DFT results

Calculations on GaPt₆Sb (Fm-3m, no. 225) with PBEsol yield a cell volume per atom of 16 Å^3/atom.
Measurements on unstrained BP (F-43m) find a volume of 11.68 Å³/atom (diffraction). Calculations on zincblende boron monophosphide (F-43m, no. 216) (+1% strain applied along the [110] axis) with optPBE-vdW yield a cell volume per atom of 12 Å^3/atom.
Calculations on AlTlCu₂Se₃S (P1, no. 1) with HSEsol yield a cell volume per atom of 22 Å^3/atom.
Experimentally, LaMn2Si2 (I4/mmm) has a volume of 18.03 Å³/atom (diffraction). Calculations on LaMn2Si2 (I4/mmm) with r2SCAN (remark: doubtful) yield a cell volume per atom of 17 Å^3/atom.
As measured, unstrained Ti (P63/mmc) has a volume of 17.66 Å³/atom (diffraction). Calculations on hcp titanium (+0.5% (10-10) biaxial strain) with r2SCAN yield a cell volume per atom of 17 Å^3/atom.
With PBEsol, we obtain for PdSi₂ (Fm-3m, no. 225) a cell volume per atom of 16 Å^3/atom.
With r2SCAN, we obtain for V₂TaSi₆ (C222, no. 21) a cell volume per atom of 13 Å^3/atom.
Calculations on Al₂Ru₃Nb (Cmmm, no. 65) with BEEF-vdW yield a cell volume per atom of 14 Å^3/atom.
Calculations on Sc₂SiTe (R-3m, no. 166) with PBEsol yield a cell volume per atom of 22 Å^3/atom.
With PBEsol, we obtain for CsLaIn2I6 (R3) (+0.8% biaxial strain in the (0001) plane) a cell volume per atom of 48 Å^3/atom.
With r2SCAN, we obtain for Al₄InN₂P₃ (R3m, no. 160) a cell volume per atom of 17 Å^3/atom.
Calculations on NiPt5Fe2 (I4/mmm) with HSE06 yield a cell volume per atom of 14 Å^3/atom.
Calculations on Mo2VSi3 (Amm2) with r²SCAN+SOC yield a cell volume per atom of 14 Å^3/atom.
With PET-OMAD-S (machine-learned potential), we obtain for Ge₃Si (P-4m2, no. 115) (+1.5% strain applied along the [001] axis) a cell volume per atom of 22 Å^3/atom.
With PBEsol0, we obtain for Ni2GeO4 (Fd-3m) a cell volume per atom of 10 Å^3/atom.
With HSE06, we obtain for BiGa₂SbSe₈ (Cmmm, no. 65) a cell volume per atom of 26 Å^3/atom.